mBJ run on rhombohedral bismuth nickelate [R3c], +1% axial strain in the [0001] direction finished: theoretical band gap = 0.00 eV [experiment: unstrained BiNiO3 (triclinic distorted perovskite, P-1): band gap = 1.1 eV (powder, soft X-ray emission and absorption)]
HSEsol run on MgSnO2 [Imma], on the lattice of CdSnO2 finished: theoretical band gap = 2.53 eV
HSE06 run on monoclinic KLi2Ag3O6 [C2/m] finished: theoretical band gap = 2.03 eV
r2SCAN+SOC run on half-Heusler TiPtSn [F-43m] finished: theoretical band gap = 0.89 eV
HSE06@PBE run on ZrSnS2Se2 [P3m1], -1.2% biaxial strain in the (0001) plane finished: theoretical band gap = 1.21 eV
HSE06 run on In4CuO7 [C2/m], at 4 GPa finished: theoretical band gap = 0.00 eV
HSE06+D3(BJ) run on triclinic C20H20F6O4PS12 [P-1], pressure: 1.5 GPa finished: theoretical band gap = 0.00 eV
HSE06 run on cubic Pd4CuIn [F-43m] finished: theoretical band gap = 0.00 eV
HSE06 run on hexagonal ZnPbTi4N2 [P-6m2] finished: theoretical band gap = 0.00 eV
DD-r2SCANH run on BeCdZnSe3 [Imm2] finished: theoretical band gap = 2.73 eV
GGA-PBEsol run on RbCo3O6 [C2/m], +1% biaxial strain in the (010) plane finished: theoretical band gap = 0.00 eV
HSE06 run on cubic zinc hexafluorotitanate [Fm-3m], pressure: 4 GPa finished: theoretical band gap = 6.69 eV
HISS run on Ti8AgPdZn2 [I4/mmm], +1% uniaxial strain along [001], other dimensions held finished: theoretical band gap = 0.00 eV
HSE06 run on tetragonal NbW7 [P4/mmm], uniaxial [110] strain of +3.6%, laterally clamped finished: theoretical band gap = 0.00 eV
PBE0 run on monoclinic K2Cd2STeSe [Cm], (001) biaxial strain, ε = +1.5% finished: theoretical band gap = 2.84 eV
CAM-B3LYP+SOC run on monoclinic C12H16ZnN2S8 [C2/m] finished: theoretical band gap = 5.03 eV
HISS run on Ge13SiC2 [Cm] finished: theoretical band gap = 0.00 eV
HSE06 run on orthorhombic AlGaNAs [Pmm2], Pmm2-ordered, unlike-pair fraction 44% finished: theoretical band gap = 0.00 eV
PBEsol+D3 run on C10H8 [P21/c], at 0.5 GPa finished: theoretical band gap = 2.98 eV [experiment: C10H8 (P21/c) at ambient pressure: band gap = 5.0 eV (lower end of the quoted range of measured gaps)]
HSE12s run on SrCo2Ga5 [Immm] finished: theoretical band gap = 0.00 eV
r²SCAN run on orthorhombic Hg3ZnS4 [Amm2], keeping the Hg3ZnSe4 lattice (remark: doubtful: the gap is so narrow that the bands may be crossed or inverted) finished: theoretical band gap = 0.10 eV
HSE06 run on tetragonal Cs2GaInI6 [P4/mmm] finished: theoretical band gap = 0.00 eV
vdW-DF run on MgNbRuAl [F-43m] finished: theoretical band gap = 0.39 eV
PBEsol+DMFT run on orthorhombic PtCo4Ni3 [Pmm2] finished: theoretical band gap = 0.00 eV
evGW0@PBEsol run on orthorhombic SrSn3Ti4O12 [Amm2] finished: theoretical band gap = 3.53 eV
vdW-DF-cx run on orthorhombic AgZn5 [Cmmm], (001)-plane biaxial strain: +2.4%, cell clamped out of plane finished: theoretical band gap = 0.00 eV
r²SCAN run on cubic barium titanium sulfide [Pm-3m] finished: theoretical band gap = 0.00 eV [experiment: BaTiS3 (hexagonal room-temperature phase, P63cm): band gap = 0.3 eV (300 K, scanning tunnelling spectroscopy)]
evGW0@r2SCAN run on monoclinic MgCu2SiSSe3 [Cm], Cm-ordered, unlike-pair fraction 67% finished: theoretical band gap = 1.96 eV
HSE12 run on cubic MnRhCoSi [F-43m], (001) biaxial strain, ε = -1% finished: theoretical band gap = 0.00 eV
PBEsol+DMFT run on orthorhombic Zr2CrMnCo2 [Cmcm], (100) biaxial strain, ε = +3% finished: theoretical band gap = 0.00 eV
B3LYP run on monoclinic In5Ga3P4As4 [Cm], (010)-plane biaxial strain: +1.5%, cell clamped out of plane finished: theoretical band gap = 1.02 eV
mBEEF run on wurtzite boron phosphide, strained +4.5% in shear between [1-100] and [11-20] finished: theoretical band gap = 0.84 eV [experiment: unstrained BP (F-43m): band gap = 2.0 eV (298 K)]